First-principles data

Task: estimate the DFT (r2SCAN) result for CuHgF₅ in C2/m.
Answer: largest spin moment on one atom 1.128 μB

Task: estimate the hybrid DFT (HSE06) result for the (0 1 0) LiNd₂O₃H surface in Immm (5.5 Å film).
Answer: largest spin moment on one atom 2.847 μB

Q: What does hybrid DFT (HSE06) give for a neutral Cl vacancy (V_Cl) (8-fold site) in alpha-Gd₂NCl₃ (24-atom cell) (remark: doubtful)?
A: The largest spin moment on one atom is 6.886 μB.

Q: What does DFT (r2SCAN) give for MnO in R3̄m (under -3.6% of biaxial strain in the (0001) plane)?
A: The largest spin moment on one atom is 4.417 μB.
Experimentally, unstrained MnO (NaCl type, rhombohedrally distorted, R-3m) has an ordered moment of 4.7 μB (for Mn).

Task: estimate the r²SCAN+rVV10 result for a free-standing 2D crystal of Ca₂MnI₆ in P3̄1m (2 layers).
Answer: largest spin moment on one atom 4.656 μB

Task: estimate the hybrid DFT (HSE06) result for the (112̄0) HNiOCl surface in P6₃mc (8.3 Å film).
Answer: largest spin moment on one atom 1.727 μB

Task: estimate the r²SCAN+rVV10 result for substitutional Se on the I site (Se_I) (site 1 of 2) in S₄O₁₅I₂ in P1 (16.7% Se) (remark: doubtful: differences from other cells or methods may come from unequal k-meshes, smearings or other settings).
Answer: largest spin moment on one atom 0.262 μB

Task: estimate the LDA+U result for a free-standing 2D crystal of VOF₂ in Imm2 (3 layers).
Answer: largest spin moment on one atom 1.064 μB

Q: What does DFT (r2SCAN) give for substitutional Cu on the Ru site (Cu_Ru) in TbRuGa₃ in Pm3̄m (1 in 6)?
A: The largest spin moment on one atom is 6.017 μB.

Task: estimate the DFT (r2SCAN) result for CaCuF₅ in C2/c (remark: not the ground state).
Answer: largest spin moment on one atom 1.265 μB

Task: estimate the hybrid DFT (HSE06) result for a (110) film of Fe5CoNi4 (about 8 Å thick ({310} on the underlying tetragonal axes), with Mn for the outermost Fe).
Answer: largest spin moment on one atom 4.232 μB

Task: estimate the BEEF-vdW result for the (010) surface of KRuO3 in P21/c (8.2 Å film) (remark: doubtful: the cells may be in different spin or electronic states, so their differences needn't come from the stated change).
Answer: largest spin moment on one atom 0.527 μB

Q: What does DFT (LDA) give for a neutral Ge vacancy (V_Ge) (site 3 of 4) in ordered Si₀.₅Ge₀.₅ in R3 (48-atom cell)?
A: The largest spin moment on one atom is 0.000 μB.

Q: What does r²SCAN+rVV10 give for the (0 1 0) In₂CrTeO₈ surface in Cmmm (3.4 Å film)?
A: The largest spin moment on one atom is 1.895 μB.

Task: estimate the hybrid DFT (HSE06) result for substitutional Cl on the O site (Cl_O) in SrHOBr in P6₃mc (1 in 8) (remark: doubtful: differences from other cells or methods may come from unequal k-meshes, smearings or other settings).
Answer: largest spin moment on one atom 0.350 μB

Task: estimate the HISS result for the (0 1 0) In₂MnZr₂S₆ surface in C2/m (10.9 Å film) (remark: not the ground state).
Answer: largest spin moment on one atom 4.499 μB

Task: estimate the WC result for Cu4MnSi2S7 in P1.
Answer: largest spin moment on one atom 4.085 μB

Task: estimate the HISS result for U₂BiN₂ in I4/mmm.
Answer: largest spin moment on one atom 1.525 μB

Task: estimate the DFT (LDA) result for Ni₂Mo₃O₈ in P6₃mc.
Answer: largest spin moment on one atom 1.459 μB
Measurements on it find an ordered moment of 1.1 μB (hexagonal, polar honeycomb M2Mo3O8 type, single crystal, for Ni, 2 K, single-crystal neutron diffraction).

Task: estimate the DFT (r2SCAN) result for a neutral Sr vacancy (site 1 of 3) in Sr3TiRuO7 in I4mm (48-atom cell).
Answer: largest spin moment on one atom 1.474 μB

Task: estimate the hybrid DFT (HSE06) result for AmO2 in Fm-3m.
Answer: largest spin moment on one atom 4.930 μB

Q: What does DFT (r2SCAN) give for neutral F in an interstitial position (Fᵢ) in RbGeSbBr₆ in P312 (27-atom cell)?
A: The largest spin moment on one atom is 0.146 μB.

Task: estimate the r²SCAN+rVV10 result for NaTl₂CrCl₆ in P3̄m1.
Answer: largest spin moment on one atom 2.814 μB

Q: What does HLE16 give for the (1 1 0) MnBiO₄ surface in I4₁/amd (5.1 Å film)?
A: The largest spin moment on one atom is 2.450 μB.

Task: estimate the HISS result for the (0 1 0) Ag₂CrGaF₈ surface in Cmmm (11.4 Å film).
Answer: largest spin moment on one atom 2.578 μB

Q: What does AM05 give for Ca2VO3 in Immm?
A: The largest spin moment on one atom is 2.353 μB.

Task: estimate the r²SCAN+rVV10 result for VMoF₆ in R3̄.
Answer: largest spin moment on one atom 1.921 μB

Q: What does HISS give for substitutional Fe on the Nb site (Fe_Nb) in a sheet of NbTe₂ (1 in 12)?
A: The largest spin moment on one atom is 3.024 μB.

Task: estimate the PBEsol+U result for Ba₂UCoO₆ in Fm3̄m.
Answer: largest spin moment on one atom 2.421 μB

Task: estimate the PBEsol+SOC result for the (101̄0) Li₃CeSb₂ surface in P3̄m1 (15.7 Å film).
Answer: largest spin moment on one atom 0.852 μB and largest orbital moment on one atom, in size 0.773 μB

Task: estimate the rev-vdW-DF2 result for a free-standing 2D crystal of CrSiTe₃ in R3̄ (1 layer).
Answer: largest spin moment on one atom 3.024 μB

Task: estimate the DFT (r2SCAN) result for the (0 1 0) LiMnF₄ surface in P2₁/c (7.0 Å film).
Answer: largest spin moment on one atom 3.439 μB